Simulation summary

Within PBEsol, Al (Fm-3m) is found to have a volume per atom of 16.2 A^3/atom. Experimentally, it has a volume of 16.41 Å³/atom (diffraction).